- MgCd$_{4}$S$_{5}$ in R3m, (11$\bar{2}$0) plane strained biaxially by -1.2%: PBE0 theoretical VBM–CBM gap 3.02 eV
- In$_{2}$ZrF$_{6}$ in P$\bar{3}$m1: vdW-DF3-opt2 cell volume per atom 17.6 Å^3/atom
- Hf2AlC in R-3m: PET-OMAD-S (machine-learned potential) Hill shear modulus 81.55 GPa, E$_{Hill}$ 200.4 GPa, elastic stiffness coefficient c$_{11}$ 258.7 GPa, elastic stiffness coefficient c$_{12}$ 62.35 GPa, elastic stiffness coefficient c$_{13}$ 59.21 GPa, elastic stiffness coefficient c$_{33}$ 231.2 GPa
- AlGeS$_{2}$ in R$\bar{3}$m, fixed AlSnS$_{2}$ cell: SCAN (remark: doubtful: the average over energy may be far from the value at the Fermi level itself, and can even change the other way) electronic DOS in a window of about ±0.2 eV centered on the Fermi energy 0.333 states/eV per atom
- C40 CrSi2 in P6222, +1.5% uniaxial strain along [11-20]: HSE06 (remark: without LO-TO splitting) highest optical phonon frequency at Γ 510 1/cm [lab value: unstrained CrSi2 (P6422): highest zone-centre phonon = 456 cm⁻¹ (single crystal, 295 K, circularly polarised Raman)]
- rhombohedral RaSnF6 in R-3: rev-vdW-DF2 (remark: doubtful: it includes the strain energy of another functional's geometry) formation enthalpy -3.19 eV atom⁻¹
- MnP-type platinum silicide, +1% axial strain in the [001] direction: PBEsol lowest optical-branch frequency at the BZ center (negative for an imaginary mode) 12.90 1/cm
- Sc$_{2}$GaP in Cmcm, ε$_{biax}$ = +1% in the (001) plane, all other strains zero: MACE-MPA-0 (machine-learned potential) lowest optical-branch frequency at the BZ center (negative for an imaginary mode) 80.28 1/cm
- GaBP2 in Cm: PBEsol ε$_{s}$ 11.8
- KLaPbF$_{6}$ in P3: r²SCAN lowest optical-branch frequency at the BZ center (negative for an imaginary mode) 16.84 1/cm
- Rh$_{2}$PtIn in I4/mmm: SG4 formation enthalpy -0.20 eV atom⁻¹
- Cu2MgSiS3Te in Cm: PBEsol formation enthalpy -0.59 eV atom⁻¹